Simulation summary

## HgCl2 (R-3m)
DFT-HSE06 results
calculated minimum vertical gap between the valence and conduction bands: 3.46 eV
measured: HgCl2 (Pnma): band gap = 4.4 eV

## anatase (titania)
DFT-HSE06 results
calculated minimum vertical gap between the valence and conduction bands: 3.97 eV
measured: smallest direct gap = 3.98 eV (anatase, experiment quoted from earlier work)

## SrGeS2 (P21/c)
DFT-HSE06 results
calculated minimum vertical gap between the valence and conduction bands: 2.36 eV

## DySI (Pmmn)
DFT-HSE06 results
remark: 4f levels left out
calculated minimum vertical gap between the valence and conduction bands: 3.55 eV